First-principles data

## cubic diamond (carbon)
LDA results
bulk modulus K: 464 GPa
lab value: bulk modulus 443 GPa (diamond)

## face-centered cubic lanthanum metal
PBEsol results
bulk modulus K: 27 GPa
lab value: bulk modulus 24.8 GPa (fcc)

## chalcopyrite-ordered Ga0.5In0.5As
PBEsol results
bulk modulus K: 62 GPa

## InRhLi2 (space group No. 216)
PBEsol results
bulk modulus K: 79 GPa

## Li2CuAs (space group P63/mmc)
PET-OMAD-S (machine-learned potential) results
bulk modulus K: 54 GPa

## AlRhLi2 (space group No. 216)
PBEsol results
bulk modulus K: 88 GPa

## ordered InP0.5As0.5 (space group No. 122)
PBEsol results
bulk modulus K: 61 GPa

## TiSiC2 (space group No. 160)
MACE-MPA-0 (machine-learned potential) results
bulk modulus K: 158 GPa

## elemental silicon, P = 2 GPa
PET-OMAD-S (machine-learned potential) results
bulk modulus K: 96 GPa
lab value: Si (Fd-3m) at ambient pressure: bulk modulus 98.8 GPa (isothermal)

## PdSiGe (space group No. 119)
r²SCAN results
bulk modulus K: 109 GPa

## Ti3ScN4 (space group No. 221)
PET-OMAD-S (machine-learned potential) results
bulk modulus K: 244 GPa

## Zr2TaHfN4 (space group P-6m2)
MACE-MPA-0 (machine-learned potential) results
bulk modulus K: 277 GPa

## tetragonal BaO2 (space group I4/mmm)
PET-OMAD-S (machine-learned potential) results
bulk modulus K: 76 GPa
lab value: bulk modulus 105 GPa

## ordered NiGe0.25Si0.75 (space group No. 146)
PET-OMAD-S (machine-learned potential) results
bulk modulus K: 169 GPa

## YTlTe2 (space group No. 166)
PBEsol results
bulk modulus K: 36 GPa

## Cd2ZnS3 (space group P3m1)
PET-OMAD-S (machine-learned potential) results
bulk modulus K: 64 GPa

## Bi2LuO4I (space group No. 123)
PET-OMAD-S (machine-learned potential) results
bulk modulus K: 63 GPa

## TiNb2N3 (space group P-6m2)
PET-OMAD-S (machine-learned potential) results
bulk modulus K: 282 GPa

## niobium monoarsenide (space group No. 109), P = 2.5 GPa
PET-OMAD-S (machine-learned potential) results
bulk modulus K: 166 GPa
lab value: NbAs (tetragonal, I41md): bulk modulus 179.6 GPa (powder, 300 K, high-pressure XRD)

## Al2WNb3C2 (space group No. 156)
r²SCAN results
bulk modulus K: 195 GPa

## ordered HgTe0.25S0.75 (space group No. 215)
PBEsol results
bulk modulus K: 54 GPa

## CsAu (space group Pm-3m), +2.4% biaxial strain in the (110) plane
PBEsol results
bulk modulus K: 13 GPa

## platinum monosulfide (space group No. 131), uniaxial [001] strain of -1.5%
PBEsol results
bulk modulus K: 154 GPa

## zinc blende ZnS
LDA results
bulk modulus K: 88 GPa
lab value: bulk modulus 76.9 GPa (sphalerite)